cubic Mg6Ni16As7 (space group Fm-3m) by PBE -> magnetization M 0.0 μ_B/atom
tetragonal PbSb2Te4 (space group I-4m2), pressurized to 3 GPa by PBEsol -> a-axis length 6.040 angstrom, c-axis length 11.99 angstrom, crystal density 7.295 g cm⁻³, ⟨d_NN⟩ 2.982 angstrom, mean bond length between the Sb site and its 6 nearest neighbours 3.012 angstrom
MgHgCl4, sheet by SCAN -> VBM depth below vacuum 8.0 eV
monoclinic Ga5AlNAs5 (space group Pm) by PET-OMat-S (machine-learned potential) -> bulk modulus B 69 GPa
rhombohedral Tm2Ni6In3 (space group R-3c) by PBE -> a-axis length 7.190 angstrom, c-axis length 24.38 angstrom
tetragonal Sn2P (space group I4_1/amd), +1.5% equibiaxial strain in (001) by r2SCAN -> average DOS within approximately ±0.2 eV of the Fermi level 0.357 states/eV per atom
monoclinic ordered MoSe0.25S1.75 (space group Cm), +0.75% equibiaxial strain in (001) by LDA -> calculated E_gap 0.7 eV
monoclinic InCu7O4 (space group C2/m) by vdW-DF2 -> cell volume per atom 16 Å^3/atom
orthorhombic Ni3Pd (space group Cmmm), pressurized to 4 GPa by PBE -> a-axis length 2.645 angstrom, unit-cell parameter b 4.323 angstrom, c-axis length 8.457 angstrom, crystal density 9.703 g cm⁻³, ⟨d_NN⟩ 2.431 angstrom, shortest bond length from Ni to its first coordination sphere 2.396 angstrom
tetragonal Hf3ZrC2N2 (space group P4mm) by MACE-MPA-0 (machine-learned potential) -> formation enthalpy -1.4 eV per atom
layered hexagonal AlN by PBEsol -> cell volume per atom 10 Å^3/atom; vs experiment: AlN (P63mc): volume = 10.43 Å³/atom (diffraction)
CdMnCl4, 2D form, uniaxially strained in-plane by +2%, normal to a shortest lattice vector by r2SCAN -> largest local spin magnetic moment μ_spin 4.426 Bohr magnetons